| Compound | Space group | System | Theory | Remark | Result | observed |
|---|---|---|---|---|---|---|
| Sn2GeSi | R3m | (11-20) surface, 4.2 Å film, hydrogen-capped | DFT (PBEsol) | - | EA 3.33 eV | - |
| tin(IV) fluoride (SnF4) | I4/mmm, tetragonal | - | PBE+D3(BJ) | - | unit cell dimension a 4.141 Å; cell length c 8.051 Å; density 4.684 g/cm³; ⟨dNN⟩ 1.974 Å; average distance d_avg from Sn to the 6 nearest atoms 2.017 Å | a = 4.048, c = 7.93 Å (SnF4 type), density 4.78 g/cm³ (tetragonal) |
| wurtzite GaP | P63mc | (10-10) surface, 6.6 Å film | HSE06@PBE | - | computed band gap 2.11 eV | GaP (wurtzite, P63mc): band gap 2.13 eV (nanostructure, 4 K) |
| HgGaAlO4 | R3m | - | MACE-MPA-0 (machine-learned potential) | - | B0 154 GPa | - |
| ordered WS0.5Se1.5 | P2/m, monoclinic | two-dimensional (2D) nanosheet, number of layers: 2 | HSE06@PBE | - | computed smallest direct gap 1.863 eV | - |
| ordered LiSe0.75S0.25 | P3m1, trigonal | - | r2SCAN+rVV10 | - | computed band gap 0.58 eV | - |
| (001)-oriented HfSe4V surface | P21/c, monoclinic | 6.0-Å-thick slab | DFT (r2SCAN) | doubtful: it includes the strain energy of another functional's geometry | γ_surf 0.56 J m⁻² | - |
| wurtzite ZnSe | P63mc | (10-10) surface, 10.4 Å film | DFT (PBEsol) | - | EA 3.96 eV | ZnSe (F-43m): electron affinity 4.09 eV (300 K) |
| Ga5In3S4Se2Te2 | P3m1, trigonal | - | DFT (LDA) | - | computed band gap 0.00 eV | - |
| GaIn2Sb3 | P3m1, trigonal | In-site Sn (site 2 of 2), 1 out of 8 | PET-OMat-S (machine-learned potential) | - | substitutional energy 0.35 eV | - |
| O7ScSi2Y | C2, monoclinic | neutral Si-site vacancy, 33-atom host supercell | r2SCAN+rVV10 | doubtful: the run may have ended in a false, metastable or unconverged electronic or spin state | net μ_spin per cell 4 Bohr magnetons; highest spin moment of any atom 1.300 Bohr magnetons | - |
| ordered Sn0.375Si0.5Ge0.125 | R3, rhombohedral | - | optB86b-vdW | - | average DOS within approximately ±0.4 eV of the Fermi level 0.261 states/eV per atom | - |